DFT results

r2SCAN run on InGa5P2Sb4 [P3m1], at 1 GPa (remark: doubtful: the cell may not be fully relaxed) finished: unit-cell edge length a = 4.190 angstrom, mass density = 5.294 g cm⁻³, ⟨d_NN⟩ = 2.528 angstrom, volumetric strain = -1.561 %
rVV10 run on Mo4ReS9Te [Cm, no. 8] finished: unit-cell edge length a = 18.17 angstrom, lattice parameter b = 3.278 angstrom, c = 9.835 angstrom, mass density = 5.619 g cm⁻³, ⟨d_NN⟩ = 2.446 angstrom, conventional unit cell angle β = 95.61 degrees
r2SCAN run on AgAlSe2 [Fdd2, no. 43] finished: unit-cell edge length a = 8.481 angstrom, lattice parameter b = 8.482 angstrom, c = 10.93 angstrom, mass density = 4.947 g cm⁻³, ⟨d_NN⟩ = 2.462 angstrom [experiment: AgAlSe2 (chalcopyrite, I-42d): density 5.07 g/cm³ (X-ray)]
PBEsol run on Ca3N2 [R-3c, no. 167] finished: unit-cell edge length a = 6.123 angstrom, c = 16.45 angstrom, mass density = 2.765 g cm⁻³, ⟨d_NN⟩ = 2.391 angstrom [experiment: a = 6.199, c = 16.63 Å; Ca3N2 (hexagonal): density 2.63 g/cm³ (290 K)]
r2SCAN run on NbCu3Al [Cmcm, no. 63], +1.5% uniaxial strain along [001] finished: unit-cell edge length a = 4.189 angstrom, lattice parameter b = 15.24 angstrom, c = 4.222 angstrom, mass density = 7.652 g cm⁻³, ⟨d_NN⟩ = 2.556 angstrom, shortest Nb–X distance (X in the first shell) = 2.619 angstrom
PBEsol run on ScTiMn4 [P4/mmm, no. 123] finished: unit-cell edge length a = 2.846 angstrom, c = 9.456 angstrom, mass density = 6.777 g cm⁻³, ⟨d_NN⟩ = 2.465 angstrom
r2SCAN run on Ti2Nb4Mo8AlAg [C2/m], -0.8% uniaxial strain along [100] finished: unit-cell edge length a = 14.82 angstrom, lattice parameter b = 4.517 angstrom, c = 7.835 angstrom, mass density = 8.797 g cm⁻³, ⟨d_NN⟩ = 2.705 angstrom, shortest Al–X distance (X in the first shell) = 2.728 angstrom
r2SCAN run on Ba3GeAlSn2 [Imm2, no. 44] finished: unit-cell edge length a = 4.581 angstrom, lattice parameter b = 5.232 angstrom, c = 20.49 angstrom, mass density = 5.065 g cm⁻³, ⟨d_NN⟩ = 3.051 angstrom, shortest Al–X distance (X in the first shell) = 2.507 angstrom